DFT results

RPBE+D3 run on GaAl7N8 [Cm], Si substituting for N (site 4 of 8), 6.25% Si (remark: doubtful) finished: computed widest gap near the Fermi level = 0.829 eV
DFT-HSE06 run on WMoTe4 [P-6m2], neutral Mo vacancy, 24-atom cell (remark: doubtful: the step to a band edge, which was taken from another method's bands, may not hold here) finished: computed widest gap near the Fermi level = 0.247 eV, computed gap between filled and empty levels = 0.247 eV
DFT-r2SCAN run on frankdicksonite (barium fluoride) finished: computed widest gap near the Fermi level = 7.415 eV, computed gap between filled and empty levels = 7.415 eV [experimental value: band gap 10.6 eV]
DFT-PBE run on wurtzite AlAs [P63mc], neutral As interstitial, 36-atom cell finished: computed widest gap near the Fermi level = 0.728 eV, computed gap between filled and empty levels = 0.000 eV [experimental value: undoped AlAs (cubic, F-43m): band gap 2.16 eV (indirect)]
DFT-PBEsol run on GeSi3O8 [Cmmm, #65], Si-site Sb (site 1 of 2), 1 in every 6 substituted finished: computed widest gap near the Fermi level = 1.943 eV, computed gap between filled and empty levels = 0.000 eV
DFT-PBE run on MgZn3O4 [P3m1, #156], neutral Zn interstitial, 32-site supercell finished: computed widest gap near the Fermi level = 0.552 eV, computed gap between filled and empty levels = 0.195 eV [experimental value: Mg0.25Zn0.75O (alloy, wurtzite, P63mc): band gap 3.8 eV (film, 300 K, optical absorption)]
PBE0 run on smithsonite (ZnCO3) [R-3c] finished: computed widest gap near the Fermi level = 6.535 eV, computed gap between filled and empty levels = 6.535 eV
DFT-HSE06 run on Ca2BiNbO6 [Amm2, #38] finished: computed widest gap near the Fermi level = 4.243 eV, computed gap between filled and empty levels = 4.243 eV
PBE0@PBE run on Ga3AlB2P6 [Cm, #8] finished: computed widest gap near the Fermi level = 2.201 eV, computed gap between filled and empty levels = 2.201 eV
DFT-r2SCAN run on Zn5S2Te3 [Cm, #8], neutral vacancy on the Zn sublattice (site 2 of 5), 30-site supercell finished: computed widest gap near the Fermi level = 0.585 eV, computed gap between filled and empty levels = 0.000 eV
DFT (LDA) run on SrMg2CS [P3m1, #156], neutral vacancy on the S sublattice, 30-site supercell finished: computed widest gap near the Fermi level = 1.036 eV, computed gap between filled and empty levels = 1.036 eV
HSE06@PBE run on GaAlAsSb [Pmm2, #25], neutral Ga antisite on the Al site, 32-site supercell finished: computed widest gap near the Fermi level = 0.632 eV, computed gap between filled and empty levels = 0.632 eV